ordered Cd0.5Zn0.5O in #156, (0001) in-plane biaxial strain of +1.5% by HSE06 hybrid DFT => calculated smallest valence-to-conduction band gap at the same k-point 1.476 eV
ordered Cd0.5Zn0.5S0.5Se0.5 in #156 by DFT (PBE) => calculated smallest valence-to-conduction band gap at the same k-point 0.650 eV [measured: Cd0.5Zn0.5S0.5Se0.5 (wurtzite, P63mc): band gap = 2.43 eV (film, 300 K, optical transmission)]
Ge2SSe3 in P3m1 by DFT-LDA => min. optical phonon freq. at Γ (imag. as negative) 26.49 cm^-1
NbBiLi2O6 in #83 by DFT (PBEsol) => electronic DOS in a window of about ±0.2 eV centered on the Fermi energy 0.034 states/eV per atom, arithmetic mean of the Voigt and Reuss shear moduli 73.26 GPa, Young's modulus (Voigt–Reuss–Hill average) 185.7 GPa, elastic constant C11 205.2 GPa, elastic constant C12 115.9 GPa, elastic constant C13 43.71 GPa